tetragonal LaPRhSi (P4/nmm)
functional: PBEsol+DMFT
calculated E_gap: 0.00 eV

trigonal H6MgPbSr (P3m1)
functional: SCAN0
calculated E_gap: 3.13 eV

tetragonal Ni2Si2Ta (I4/mmm)
functional: HSE06
calculated E_gap: 0.00 eV

monoclinic NiPd2RuSi4 (Pm)
functional: LDA
calculated E_gap: 0.00 eV

K2SI3Br3 (Fmm2), +2.4% biaxial strain in the (001) plane, other dimensions held
functional: M06-2X
calculated E_gap: 3.63 eV

tetragonal AlCoNiTi (P42/mmc)
functional: HSE06
calculated E_gap: 0.00 eV

monoclinic AuGaHg2SSe3 (Cm)
functional: HSE06
calculated E_gap: 0.48 eV

monoclinic MoO6Pb3 (C2/m)
functional: M06-SX
calculated E_gap: 2.36 eV

monoclinic O2Si (P21/c), -2.25% biaxial strain in the (100) plane
functional: r2SCAN
calculated E_gap: 6.45 eV
experiment: unstrained O2Si (phase not stated): band gap = 9.0 eV (300 K)

NiC2O4 (P21/c)
functional: HSE06
calculated E_gap: 4.51 eV

orthorhombic GaPt3Y4 (Pmm2), +2% biaxial strain in the (001) plane, other dimensions held
functional: HISS+SOC
calculated E_gap: 0.00 eV

trigonal Ag2CaS2 (P-3m1), at 5 GPa
functional: r2SCAN
calculated E_gap: 1.36 eV

monoclinic Cu2Ga4In (C2/m), +1.5% biaxial strain in the (100) plane
functional: SOGGA
calculated E_gap: 0.00 eV

LaPt2As (I-42d)
functional: HSE06
remark: doubtful: the gap is so narrow that the bands may be crossed or inverted
calculated E_gap: 0.08 eV

monoclinic C2F3N (P21/c), at 1.5 GPa
functional: B3LYP
calculated E_gap: 8.82 eV

hexagonal GeN2Sc3 (P63/mmc), at 3 GPa
functional: AM05
calculated E_gap: 0.00 eV

delta-GaSe, +3% shear strain between [1-100] and [11-20]
functional: HSE06+D3(BJ)
calculated E_gap: 1.78 eV
experiment: GaSe (P63mc): band gap = 2.3 eV (film, 3 layers, 77 K, scanning tunnelling spectroscopy)

cubic GaMn4Nb4Ni4Tl3 (P-43m), on the lattice of Nb4Mn4Ni4Al3Ga
functional: HSE06
calculated E_gap: 0.00 eV

trigonal BiGaN2 (P3m1), at 3 GPa
functional: LDA
calculated E_gap: 0.00 eV

rhombohedral AlO6Y3 (R3), at 9 GPa
functional: HSE06@PBE
calculated E_gap: 6.50 eV

orthorhombic Co2NiPtTi2W2 (Cmmm)
functional: N12-SX
calculated E_gap: 0.00 eV

rhombohedral CsHgN3O6 (R3), -4.5% biaxial strain in the (0001) plane, other dimensions held
functional: PBEsol
calculated E_gap: 1.31 eV

monoclinic O6Si2Sn (C2), on the lattice of Si2GeO6
functional: HSEsol
calculated E_gap: 5.12 eV

orthorhombic AlNi5 (Pmmn)
functional: rev-vdW-DF2
calculated E_gap: 0.00 eV

P3-type NaS2V
functional: SCAN
remark: not the ground state
calculated E_gap: 0.22 eV

orthorhombic Al3CoHfNi2Zr2 (Amm2), -1% biaxial strain in the (001) plane
functional: HSE06
calculated E_gap: 0.00 eV

monoclinic Al2S4Te (C2/m)
functional: HSE06+D3
calculated E_gap: 2.50 eV

hexagonal CSiZr2 (P63/mmc)
functional: HSE06
calculated E_gap: 0.00 eV

CsCdAs3O6 (R3)
functional: HSE06@PBE
calculated E_gap: 3.77 eV

monoclinic CuGaSe3Zn (Cc)
functional: r2SCAN
calculated E_gap: 0.63 eV

monoclinic Mg2Ti5 (C2/m), +2.25% uniaxial strain along [010], other dimensions held
functional: WC
calculated E_gap: 0.00 eV

monoclinic Ni5Pd (C2/m), spins ferromagnetic
functional: r2SCAN
calculated E_gap: 0.00 eV